At the GGA-PBEsol level, Sn substituting for Ge (site 1 of 2) in GeSi6 (space group P1) (1 in 4) shows a cell parameter a of 3.895 angstrom, a b-axis length of 6.733 angstrom, a cell parameter along the c axis of 11.66 angstrom, a mean dopant–neighbour distance over the 4 closest atoms of 2.541 angstrom and a relative change in mean atomic volume of 1.574 %. At the r²SCAN level, LTO lanthanum cuprate shows a cell parameter a of 5.309 angstrom, a b-axis length of 13.16 angstrom and a cell parameter along the c axis of 5.455 angstrom. Measurements on it find a = 5.351 Å (295 K, powder XRD, on the paper's own axes). At the GGA-PBEsol level, a substitutional vanadium impurity at the Ti site in anatase (titania) (under +0.75% of biaxial strain in the (001) plane, 10% V) shows a cell parameter a of 3.801 angstrom, a cell parameter along the c axis of 9.420 angstrom, a mean dopant–neighbour distance over the 6 closest atoms of 1.918 angstrom and a relative change in mean atomic volume of -0.630 %. At the r²SCAN level, Mo substituting for W in WTiSiGe (space group Pmm2) (1 in 8) shows a cell parameter a of 3.099 angstrom, a b-axis length of 8.061 angstrom, a cell parameter along the c axis of 4.839 angstrom, a mean dopant–neighbour distance over the 12 closest atoms of 2.791 angstrom and a relative change in mean atomic volume of 0.033 %.